At the GW (G0W0@PBE) level, ScTaO4 (Cmmm, No. 65) (under biaxial strain of -2% in the (100) plane) shows a calculated smallest direct gap of 4.123 eV.

At the DFT-PBE level, ScSi2NbO8 (I-4m2, No. 119) (at the lattice parameters of LuSi2NbO8) shows a calculated smallest direct gap of 2.776 eV.

At the DFT (LDA) level, Ga2AlP3 (P3m1) (+1% biaxial strain in the (11-20) plane, other dimensions held) shows a calculated smallest direct gap of 1.523 eV.

According to HSE06@PBE, Al4PAs2Sb (Pmm2, No. 25) (uniaxially strained by +1.6% along [100]) has a calculated smallest direct gap of 1.459 eV.

At the DFT-PBEsol level, a sheet of WTe2 (+1% biaxial strain in its plane) shows a calculated smallest direct gap of 1.090 eV.

Experiment gives CdSe (P63mc) a band gap of 1.74 eV (α, 298 K). At the WC level, wurtzite CdSe (P6_3mc, No. 186) shows a calculated smallest direct gap of 0.509 eV.

When K3Sb (Fm-3m) is measured, the band gap is 1.4 eV (cubic, p-type). At the GW (G0W0@PBEsol) level, cubic K3Sb shows a calculated smallest direct gap of 1.555 eV.

According to DFT-HSE06, ordered CdTe0.75Se0.25 (P-43m, No. 215) has a calculated smallest direct gap of 1.303 eV.

As measured, MgTiO3 (R-3) has a band gap of 3.7 eV (298 K). At the DFT-HSE06 level, MgTiO3 (Cm, No. 8) shows a calculated smallest direct gap of 4.182 eV.

At the HSE06@PBE level, MgZn2Se3 (Imm2, No. 44) (uniaxially strained by +1.5% along [001]) shows a calculated smallest direct gap of 2.632 eV.

According to GW (G0W0@PBE), HfZr2O6 (P-3m1, No. 164) (at 2 GPa) has a calculated smallest direct gap of 5.088 eV.

Measurements on unstrained SrTiO3 (cubic perovskite, Pm-3m) find a smallest direct gap of 3.77 eV (single crystal, 300 K, spectroscopic ellipsometry). At the DFT-PBE level, cubic SrTiO3 (Pm-3m) (+1% biaxial strain in the (111) plane) shows a calculated smallest direct gap of 2.067 eV.